Calculated properties

[r²SCAN] hexagonal CoLa₂Si in No. 194: mass per unit volume = 5.42 g/cc, decomposition energy (negative if stable) = 58 meV per atom, energy of cohesion = 4.75 eV/atom, N(E_F) = 0.71 per eV per atom
[an optimally tuned hybrid (PBE-based, with a spin-orbit correction)] orthorhombic AlCdLiP₂ in No. 24: theoretical E_g^dir − E_g (optimally tuned hybrid) = 0.00 eV
[PBEsol] W2OsN in P-6m2, (20-21) surface: surface formation energy = 3.55 J/m^2
[r²SCAN] hexagonal Pt₃Mg₂Sc₃ in No. 193: formation enthalpy = -1.04 eV/atom
[HSE06] chalcopyrite CuTlS₂: theoretical smallest direct band-gap energy E_g,dir = 0.22 eV, mass per unit volume = 6.17 g/cc, decomposition energy (negative if stable) = -38 meV per atom [measured: density = 6.32 g/cm³ (chalcopyrite)]
[r²SCAN] Hf3Nb4N8 in P63/mmc, (10-10) surface: surface formation energy = 2.47 J/m^2
[r²SCAN] Pd5Tl3 in P-3m1, neutral Pd vacancy, Pd-rich: formation energy = -0.35 eV
[derived from HSE06, and from the study of doping limits (r2SCAN, against HSE06's band edges)] monoclinic Ga₃Mg₂Ag₂NaS₈ in No. 3: energy difference between the n-type and p-type doping limits = 0.62 eV
[r²SCAN] tetragonal W₁₀Ge₁₀Si₉ in No. 139: mass per unit volume = 10.78 g/cc, energy of cohesion = 5.59 eV/atom, N(E_F) = 0.17 per eV per atom
[r²SCAN] rhombohedral NiFe₃Zr₂ in No. 166, (11-26)-oriented surface: work function Φ = 3.67 eV
[HSEsol] triclinic In₁₆Ag₁₆PSe₁₅S₁₅At in No. 1: formation enthalpy = -0.51 eV/atom
[HSE06] triclinic Nb₄O₁₁ in No. 1: theoretical bandgap = 3.77 eV
[r²SCAN] tetragonal ThAl₂SrO₆ in No. 139, (112)-oriented surface: surface formation energy = 1.69 J/m^2
[r²SCAN] cubic PdFe₃ in No. 225: cell volume per atom = 12.9 Å3/atom [measured: PdFe3 (Pm-3m): volume = 13.91 Å³/atom (diffraction)]
[the study of a defect (r2SCAN, against HSE06's band edges)] MgP2 in Pna21, Na on Mg's site: defect formation enthalpy at mid-gap E_F under the growth conditions most favourable to the defect = 0.92 eV
[HSE06] NaSbTe2 in R-3m: theoretical bandgap = 1.17 eV [measured: NaSbTe2 (alloy, Fm-3m): band gap = 0.47 eV]
[r²SCAN] monoclinic ordered BeGeSb₀.₅As₁.₅ in No. 5: shear modulus G = 53 GPa, Young's modulus E = 127 GPa
[r²SCAN] L21 GaNbCo₂, (331)-oriented surface: surface formation energy = 2.64 J/m^2
[r2SCAN+rVV10] cubic ordered Sn₀.₁₂₅Ge₀.₈₇₅ in No. 215: cell volume per atom = 24.0 Å3/atom
[G₀W₀@r2SCAN (with r2SCAN's spin-orbit coupling added)] rhombohedral Ba₆AsH₆I₃ in No. 166: theoretical lowest direct G₀W₀ quasiparticle gap including SOC = 2.41 eV, theoretical G₀W₀+SOC gap difference E_g(direct) − E_g(fundamental) = 0.02 eV
[HSE06] Bi2MgO6 in P-31m: theoretical smallest direct band-gap energy E_g,dir = 1.87 eV, theoretical band-gap energy (incl. SOC) = 1.91 eV [measured: Bi2MgO6 (P42/mnm): band gap = 1.8 eV (approximate, n-type conducting); Bi2MgO6 (trirutile, P42/mnm): band gap = 1.66 eV (powder, UV-Vis diffuse reflectance)]
[r²SCAN] trigonal Zr₆CaC₂ in No. 164: mass per unit volume = 5.47 g/cc, decomposition energy (negative if stable) = 90 meV per atom, energy of cohesion = 6.12 eV/atom, N(E_F) = 0.59 per eV per atom
[r2SCAN+U+rVV10] orthorhombic CoHPO₃·H₂O in No. 40: K_0 = 33 GPa
[r²SCAN] orthorhombic Au₂Cu₆Pd₄Y in No. 71, (001)-oriented surface: surface formation energy = 1.36 J/m^2
[PBEsol] tetragonal CdPt₄BaB₂ in No. 121: mass per unit volume = 10.87 g/cc, decomposition energy (negative if stable) = 66 meV per atom, N(E_F) = 0.16 per eV per atom
[r²SCAN] rhombohedral TiMnBa₂O₆ in No. 160: total magnetic moment per atom = 0.00 μB/atom
[r²SCAN] monoclinic ZnLa₄Li₃SbO₄Te₃ in No. 8: cell volume per atom = 21.6 Å3/atom
[the study of doping limits (r2SCAN, against HSE06's band edges)] tetragonal ordered InAs₀.₅P₀.₅ in No. 122: p-type doping limit above the VBM = -0.51 eV, n-type doping limit (E_CBM − E_F) = -1.14 eV
[r²SCAN] Pt5Zn2AlSi7 in R3m, interstitial He: He–host binding energy for a single guest atom = -1.14 eV, effective volume of one added helium atom = 2.8 Å³, net cell magnetic moment change ΔM for one added He atom = 0.00 μB
[r²SCAN] rhombohedral Na₃PO₃S in No. 161: cell volume per atom = 14.9 Å3/atom
[r²SCAN] trigonal TaZr₂C₃ in No. 164: formation enthalpy = -0.93 eV/atom
[r²SCAN] cubic dicalcium germanate (Ca₂GeO₄) in No. 227: formation enthalpy = -2.65 eV/atom